Simulation summary

## WC-type molybdenum phosphide, [11$\bar{2}$0], [0001] shear strain component = +1.2%
r2SCAN results
⟨d$_{NN}$⟩: 2.441 Å
distance from molybdenum to the closest atom in its first coordination shell: 2.441 Å
longest Mo–X distance (X = first-shell neighbor): 2.466 Å

## monoclinic Ni$_{5}$Ti (C2/m)
PBEsol results
volume: 11.0 A^3/atom

## cubic BaO$_{6}$PbScTi (F$\bar{4}$3m)
HSE06 results
remark: without LO-TO splitting
top zone-centre optical mode: 763 cm⁻¹

## tetragonal AlMn$_{3}$ (P4/mmm)
r2SCAN results
remark: doubtful: a missing or small moment may come from starting with too little spin, or none
E$_{f}$: 0.20 eV per atom

## hexagonal xenon (P6$_{3}$/mmc)
rVV10 results
volume: 54.4 A^3/atom

## hexagonal Bi$_{2}$SnTi$_{6}$ (P$\bar{6}$2m)
PBEsol results
E$_{f}$: -0.21 eV per atom

## tetragonal calcium metaantimonate (P4/mmm)
SevenNet-l3i5 (machine-learned potential) results
volume: 13.6 A^3/atom
experimental value: CaSb2O6 (P-31m): volume 13.27 Å³/atom (294 K, diffraction)

## monoclinic Na$_{2}$S$_{4}$SiZn (Pc)
N12 results
m$_{e}$*: 0.34 m_0

## orthorhombic AlCu$_{2}$Ni$_{2}$Ti$_{3}$ (Pmm2)
PBEsol results
calculated VBM–CBM gap: 0.00 eV

## trigonal Hf$_{2}$NbS$_{10}$Zr$_{2}$ (P3m1), -0.5% (0001) biaxial strain
rev-vdW-DF2 results
mean density of states in a window of roughly ±0.4 eV centred on E$_{F}$: 0.210 states/eV per atom
E$_{strain}$: 0.552 meV atom⁻¹
average in-plane stress (tensile positive): -0.834 GPa

## cubic Al$_{7}$Ti (Fm$\bar{3}$m)
PET-OMat-S (machine-learned potential) results
remark: without LO-TO splitting
top zone-centre optical mode: 323 cm⁻¹

## orthorhombic AsBa$_{4}$Mg$_{4}$O$_{2}$P$_{3}$ (Amm2), (010) biaxial strain, ε$_{∥}$ = -4.5%, ε$_{⊥}$ = 0
PBEsol results
average in-plane stress (tensile positive): -7.447 GPa

## orthorhombic C$_{2}$N$_{2}$S$_{3}$ (Pnma), under an applied pressure of 2 GPa
r2SCAN+D3(BJ) results
m$_{e}$*: 0.73 m_0

## V3Se4 (P-1), +1.5% uniaxial strain along [001]
LDA results
net magnetic moment μ: 0.00 μ_B/atom

## NO2 (P21/c)
r2SCAN+D3(BJ) results
compression modulus: 13 GPa
experimental value: NO2 (ionic nitrosonium nitrate): bulk modulus 45 GPa (zero-pressure value from equation of state)

## L12 trinickel aluminide, +1% (001) biaxial strain
r2SCAN results
calculated VBM–CBM gap: 0.00 eV
experimental value: unstrained Ni3Al (Cu3Au type, Pm-3m): band gap 0 eV (a metal, no gap)

## trigonal GaSiTa$_{4}$V$_{6}$ (P$\bar{3}$m1)
PET-OMat-S (machine-learned potential) results
remark: without LO-TO splitting
top zone-centre optical mode: 404 cm⁻¹

## trigonal Bi$_{2}$O$_{6}$U (P$\bar{3}$m1), +0.5% (0001) biaxial strain
PET-MAD-S 1.6+D3(BJ) (machine-learned potential) results
volume: 13.8 A^3/atom

## tetragonal Ba$_{3}$LaMg$_{4}$ (P4/mmm)
PET-OMat-S (machine-learned potential) results
G$_{VRH}$: 12.39 GPa
Hill-averaged Young's modulus: 30.02 GPa
elastic stiffness constant C$_{11}$: 25.51 GPa
elastic stiffness constant C$_{12}$: 13.04 GPa
elastic stiffness constant C$_{13}$: 12.83 GPa
elastic stiffness constant C$_{33}$: 27.85 GPa

## trigonal Cu$_{3}$LaP$_{2}$ (P$\bar{3}$m1)
PET-OMat-S (machine-learned potential) results
elastic stiffness constant C$_{11}$: 186.6 GPa
elastic stiffness constant C$_{12}$: 82.78 GPa
elastic stiffness constant C$_{13}$: 66.65 GPa
elastic stiffness constant C$_{33}$: 163.9 GPa
elastic stiffness constant C$_{44}$: 15.98 GPa

## alpha-silver aluminate, ε_[11$\bar{2}$0] = -0.75%, uniaxial
HLE16 results
median of the energy distribution of optical transitions: 6.619 eV

## trigonal Cd$_{3}$Hg$_{3}$S$_{2}$Te$_{4}$ (P3m1)
PET-OMat-S (machine-learned potential) results
volume: 33.2 A^3/atom

## MgAu5Sn (P4/mmm)
HSEsol results
lowest zone-centre optic mode frequency (negative when imaginary): 54.27 cm⁻¹

## BePb2SnTe4 (P2/m)
PBEsol results
E$_{f}$: -0.16 eV per atom

## cubic TiS2 (Fd-3m), -2.4% uniaxial strain along [001], other dimensions held
PBEsol results
calculated VBM–CBM gap: 0.00 eV
experimental value: TiS2 (P-3m1): band gap 0.3 eV (give or take 0.1, an indirect gap, at an unstated temperature, by angle-resolved photoemission, on a nearly stoichiometric sample)

## rhombohedral C$_{6}$Ge$_{3}$Pb (R3m)
r2SCAN+rVV10 results
ρ: 6.889 g/cm³
⟨d$_{NN}$⟩: 1.817 Å
lattice parameter along the a axis: 2.938 Å
c-axis length: 48.09 Å
mean distance between the Pb site and its first-shell neighbors: 2.440 Å

## trigonal magnesium metavanadate (P$\bar{3}$1m)
CHGNet 0.3.0 (machine-learned potential) results
volume: 10.7 A^3/atom
experimental value: MgV2O6 (C2/m): volume 11.28 Å³/atom (diffraction)

## rhombohedral AcCuF$_{6}$ (R$\bar{3}$m)
TASK results
remark: not the ground state
net magnetic moment μ: 0.25 μ_B/atom

## hexagonal BaCaHN (P6$_{3}$mc), ε_[0001] = +2.4%, uniaxial
TASK results
calculated minimum direct band gap: 2.805 eV

## trigonal AlGaP$_{2}$ (P3m1)
WC results
E$_{f}$: -0.50 eV per atom

## trigonal Al$_{3}$Ga$_{3}$N$_{4}$P$_{2}$ (P3m1)
PET-OMat-S (machine-learned potential) results
compression modulus: 126 GPa

## rhombohedral B$_{2}$Ba$_{2}$CoO$_{6}$ (R$\bar{3}$m)
PBEsol+SOC results
net magnetic moment μ: 0.27 μ_B/atom